First-principles data

We ran PBE0 on LaYCr2O6 (space group R3, rhombohedral) (external pressure of 2.5 GPa) and found that its computed VBM–CBM gap is 5.2 eV.
When YInGa2O6 (space group R3, rhombohedral) is calculated with r2SCAN meta-GGA, the computed VBM–CBM gap is 2.9 eV.
We ran HSE06 hybrid DFT on CrMoO6 (space group Pm, monoclinic) and found that its computed VBM–CBM gap is 2.4 eV.
We ran HSE06 hybrid DFT on ordered GeS0.25Se0.25Te0.5 (space group C2/m, monoclinic) and found that its computed VBM–CBM gap is 0.3 eV.
When RbK5Br6 (space group C2/m) (on the lattice of RbK5Cl6) is calculated with DFT (PBE), the computed VBM–CBM gap is 4.9 eV.
When a two-dimensional structure of MnCuSSe is calculated with r2SCAN meta-GGA (remark: not the ground state), the computed VBM–CBM gap is 0.0 eV.
We ran HSE06@PBE on YBiSbO4Br (space group I4/mmm) and found that its computed VBM–CBM gap is 1.8 eV.
When In3AlP2N2 (space group Amm2) is calculated with HSE06 hybrid DFT (remark: doubtful: the step to a band edge, which was taken from another method's bands, may not hold here), the computed VBM–CBM gap is 0.0 eV.
When HfSiO4 (space group F-43m, cubic) is calculated with HSE06@PBE, the computed VBM–CBM gap is 6.4 eV. Experimentally, HfSiO4 (amorphous) has a band gap of 6.0 eV.
When ordered Ga0.25Al0.75As (space group Cc, monoclinic) is calculated with DFT-LDA, the computed VBM–CBM gap is 1.2 eV. In the lab, Ga0.25Al0.75As (alloy, F-43m) shows a band gap of 2.0 eV (300 K, indirect, Schottky barrier photoresponse).
We ran HSE06 hybrid DFT on ZnTe (space group F-43m, cubic) (biaxially strained by +3.6% in the (001) plane, cell otherwise fixed) and found that its computed VBM–CBM gap is 1.3 eV. Experiment gives unstrained ZnTe (F-43m) a band gap of 2.26 eV (298 K).
When moissanite-6H (SiC) (pressure 12 GPa, P63mc form 2 before optimization) is calculated with HSE06@PBE, the computed VBM–CBM gap is 2.9 eV. Experimentally, SiC (6H, P63mc) at ambient pressure has a band gap of 3.0 eV (298 K).
When ordered MoSe1.5Te0.5 (space group P3m1, trigonal) (biaxial ε∥ = -1%, (0001) plane) is calculated with DFT-LDA, the computed VBM–CBM gap is 0.6 eV. In experiments on MoSe1.5Te0.5 (alloy, P63/mmc), the optical gap is 1.42 eV (1 layer, photoluminescence peak).
We ran LAK on SnGe2Se3 (space group Cm, monoclinic) and found that its computed VBM–CBM gap is 0.5 eV.
When AlN (space group Fm-3m, cubic) is calculated with DFT (PBE), the computed VBM–CBM gap is 4.6 eV. As measured, AlN (wurtzite, P63mc) has a band gap of 6.0 eV (300 K).
We ran DFT (PBE) on ordered W0.5Mo0.5O3 (space group Pmma, orthorhombic) (biaxial ε∥ = +2%, (100) plane) and found that its computed VBM–CBM gap is 0.2 eV.
We ran DFT (PBE) on NiRu (space group R-3m) (+1.2% biaxial strain in the (0001) plane) and found that its computed VBM–CBM gap is 0.0 eV.
When ordered AgSn0.5Si0.5 (space group Pmn21, orthorhombic) is calculated with DFT (PBEsol), the computed VBM–CBM gap is 0.0 eV.
We ran DFT (PBE) on LiBS2 (space group R3m, rhombohedral) and found that its computed VBM–CBM gap is 1.0 eV.
We ran r2SCAN meta-GGA on Ti2CN (space group R-3m, rhombohedral) (constrained to the Hf2CN lattice) and found that its computed VBM–CBM gap is 0.0 eV.
When Au2Cu2In3Sn (space group Pmm2, orthorhombic) (biaxial ε∥ = -1%, (010) plane) is calculated with r2SCAN meta-GGA, the computed VBM–CBM gap is 0.0 eV.
We ran DFT (PBE) on a two-dimensional structure of TiSnS4 (constrained to the TiSnSe4 lattice) and found that its computed VBM–CBM gap is 0.2 eV.
When ZnSnO3 (space group Pnma) (on the lattice of CdSnO3) is calculated with HSE06 hybrid DFT, the computed VBM–CBM gap is 2.6 eV. When unstrained ZnSnO3 (R-3) is measured, the band gap is 3.7 eV (powder, optical absorption).
We ran r2SCAN+rVV10 on Ba2SrTi3O9 (space group Pm, monoclinic) and found that its computed VBM–CBM gap is 2.4 eV.